Simulation summary

Hf2Ni3Cu3 in R32
functional: DFT-r2SCAN
E_f: -0.32 eV/atom

silver indium selenide in Pm, Pm order with 67% unlike pairs
functional: DFT-PBEsol
volume: 27.3 Å3/atom
lab value: AgInSe2 (I-42d): volume 27.27 Å³/atom (diffraction)

C12H8AgN5O3 in C2, at 1 GPa
functional: rVV10
reciprocal of the direction-averaged inverse hole effective mass: 3.635 mₑ

CsCd4Bi3 in P4/mmm, +1.2% uniaxial strain along [110]
functional: PET-MAD-S 1.6 (machine-learned potential)
volume: 34.1 Å3/atom

AsSe in P21/c, at 6 GPa
functional: r²SCAN+D3(BJ)
effective mass of electrons: 0.43 mₑ

W2MoSe6 in P-6m2, at 1 GPa
functional: rev-vdW-DF2
volume: 20.7 Å3/atom

Sn4Zn2S3Se3 in C2/m
functional: LAK
mean density of states in a window of roughly ±0.4 eV centred on EF: 0.070 states/eV per atom

Pt5Cu3 in Cmmm
functional: EAM (force field)
minimum optical phonon frequency ω_min at the Γ point (imaginary modes negative): 63.67 cm^-1